Simulation summary

According to HSEsol, Co<sub>3</sub>Zn(10-10) surface in #166 (5.1 Å thick film) has a magnetization M of 1.4 μB/atom.

At the r2SCAN level, InAg₂Er(110) in Fm3̄m, #225 (7.3-Å-thick slab) shows a magnetization M of 0.7 μB/atom.

According to vdW-DF2, a (100) film of BaMnFeP2 (about 8 Å thick) has a magnetization M of 0.6 μB/atom.

According to PBEsol, a (110) thin film of Rh<sub>5</sub>CoAl<sub>4</sub> (approximately 8 Å thick, with Cu on the outermost Al sites) has a magnetization M of 0.3 μB/atom.

At the PBEsol level, Co<sub>3</sub>PdNi<sub>2</sub>(11-20) surface in #156 (6.3 Å thick film) shows a magnetization M of 1.2 μB/atom.

According to optB86b-vdW, Mn<sub>2</sub>NiAl<sub>3</sub>(101) surface in #123 (8.0 Å thick film) has a magnetization M of 0.9 μB/atom.

At the r2SCAN level, NbVMn<sub>2</sub>(110) surface in #123 (4.1 Å thick film) (remark: doubtful) shows a magnetization M of 0.6 μB/atom.

According to PBEsol+SOC, PuSi (plutonium monosilicide) in #62 has a magnetization M of 2.6 μB/atom. Experimentally, it has a saturation moment per atom of 0.165 μB (saturation magnetisation).

According to PBEsol, Ba2Co5Ge4 in C2/m has a magnetization M of 0.1 μB/atom.

According to PBEsol, Ir<sub>5</sub>Co(10-10) surface in #189 (8.1 Å thick film) (remark: not the ground state) has a magnetization M of 0.3 μB/atom.

According to PBEsol+SOC, CuFeCoSnGe in #51 has a magnetization M of 0.3 μB/atom.

At the WC level, perovskite strontium ferrate(IV) shows a magnetization M of 0.7 μB/atom. In experiments on SrFeO3 (Pm-3m), the saturation moment per atom is 0.7 μB (in a saturating field, 4 K, pulsed-field magnetization along [111]).